DFT results

We ran PBE+D3(BJ) on Zn3P2 (Ia-3) and found that its calculated band gap is 0.3 eV. Experiment gives Zn3P2 (tetragonal, P42/nmc) a band gap of 1.5 eV (direct).
We ran GGA-PBE on RuCo (Cmme) (in the CoFe lattice) and found that its mean distance to the nearest neighbour is 2.375 Å and its mean distance from the Ru site to its 8 nearest neighbours is 2.495 Å.
When Ni<sub>3</sub>CoSi<sub>8</sub> (Pmmm) is calculated with GGA-PBE, the longest distance from Co to its first shell of neighbours is 2.333 Å.
When Zn<sub>2</sub>CdMgO<sub>4</sub> (Pm) (+1.6% biaxial strain parallel to (001)) is calculated with DFT-LDA, the calculated band gap is 0.6 eV.
We ran PET-MAD-S 1.6 (machine-learned potential) on GaInS<sub>2</sub>Te (Imm2) and found that its lowest optical phonon at the zone centre (negative if imaginary) is 37.64 cm⁻¹.
When W is calculated with GGA-PBE, the volume is 16 Å³ per atom. As measured, it has a volume of 15.85 Å³/atom (298 K, diffraction).
When MoNbTaP<sub>3</sub> (P3m1) is calculated with GGA-PBEsol, the volume is 15 Å³ per atom.
When VY<sub>2</sub>PO<sub>8</sub> (I-4m2) (-2% biaxial strain parallel to (001)) is calculated with B3LYP, the calculated smallest direct gap is 4.864 eV.
We ran r²SCAN on WNb<sub>3</sub>O<sub>8</sub> (Cmmm) (-2% biaxial strain parallel to (010)) and found that its longest distance from Nb to its first shell of neighbours is 2.079 Å and its strain normal to the (010) plane is 0.690 %.
When VTiO<sub>4</sub> (I-4m2) (initially of Imm2 symmetry) is calculated with SCAN, the calculated band gap is 0.0 eV.
When BN (P-6m2) is calculated with rev-vdW-DF2, the lattice constant a is 2.513 Å, the lattice constant c is 6.497 Å, the density is 2.319 g/cm³ and the mean distance to the nearest neighbour is 1.451 Å. Experimentally, it has a = 2.504, c = 6.661 Å (α, hexagonal). Experimentally, BN (zincblende, F-43m) has a density of 3.45 g/cm³ (298 K).
When Zn<sub>7</sub>MgS<sub>6</sub>Se<sub>2</sub> (P3m1) (+1.5% biaxial strain parallel to (0001)) is calculated with r2SCAN+rVV10, the hole mass (harmonic mean over directions) is 0.457 m_e.
When Au3La (Fm-3m) (on the lattice of Mg3La) is calculated with WC, the mean Fermi velocity is 7.319 10⁵ m/s.
When Mo3TlTe3 (P63/m) (-0.8% uniaxial strain along [0001]) is calculated with GGA-PBEsol, the mean transverse strain is 0.297 %.
We ran r²SCAN on Zr<sub>2</sub>TiHfO<sub>8</sub> (I-42m) (+1.5% strain along the [001] axis, no transverse cell relaxation) and found that its hole mass (harmonic mean over directions) is 1.687 m_e, its energy relative to the unstrained cell is 2.160 meV/atom and its uniaxial stress, positive in tension is 4.629 GPa.
When ordered Mg<sub>0.5</sub>Zn<sub>0.5</sub>Se (R3m) (under 4.5 GPa pressure) is calculated with GGA-PBEsol, the calculated smallest direct gap is 1.817 eV.